First-principles data

Sr3InO [No. 221] by r2SCAN => ΔHf -1.5 eV/atom
Pt5Cu [No. 65] by r2SCAN => average volume per atom 15 Å3/atom
CsGdCdS3 [No. 63] by r2SCAN => average volume per atom 29 Å3/atom
LaAsTe [No. 62] by r²SCANh => theoretical smallest valence-to-conduction band separation at the same k-point 0.58 eV, density ρ 6.56 g/cm³, ΔE vs. competing phases -43 meV per atom
CaNi5Zn7(001) surface [No. 44] by RPBE (remark: relaxed again to a volume 8% larger than its try's) => hydrogen adsorption energy calculated with the RPBE functional -0.57 eV, sulfur adsorption energy calculated with the RPBE functional -2.06 eV, ΔE_H* − ΔE_S* (RPBE) 1.49 eV
Ba [Im-3m] by r2SCAN => magnetic moment per atom 0.0 μ_B/atom
Sc3RhZn2 [No. 65] by r2SCAN => density ρ 5.73 g/cm³, ΔE vs. competing phases 11 meV per atom, E_coh per atom 4.03 eV/atom, N(EF) 0.58 per eV per atom
B2 PdAl [Pm-3m], (221) surface by r2SCAN => work function φ 4.6 eV
CuAl2AsSe2 [No. 119] by HSE06 => theoretical smallest valence-to-conduction band separation at the same k-point 1.85 eV, theoretical electronic band gap Eg with SOC included 1.79 eV
y-Y2Si2O7 by r2SCAN => modulus of rigidity 63 GPa, Young's modulus E 160 GPa; vs measured: Y2Si2O7 (C2/m): shear modulus 65 GPa; Y2Si2O7 (beta (type C), C2/m): Young's modulus 188 GPa (ceramic, 300 K, nanoindentation)
ScHfSi2(111) surface [No. 38] by r2SCAN => surface energy γ 1.5 J/m²
Y4Mo4O11(120) surface [No. 55] by r2SCAN (remark: may be polar) => surface energy γ 2.0 J/m²
chalcopyrite AgGaSe2 [No. 122] by r²SCAN+rVV10 => modulus of rigidity 15 GPa, Young's modulus E 41 GPa
Bi2TeS2 [No. 160] by r²SCAN+rVV10 => density ρ 7.03 g/cm³, ΔE vs. competing phases 21 meV per atom, E_coh per atom 3.13 eV/atom
Ba2GaN(013) surface [No. 62] by r2SCAN => surface energy γ 0.5 J/m²
Mg3TiNi2 [Fd-3m], (111) surface by r2SCAN (remark: on (111), next to Mg and Ti) => CH4 dissociated-state energy with the fragments next to each other (r2SCAN meta-GGA) -1.43 eV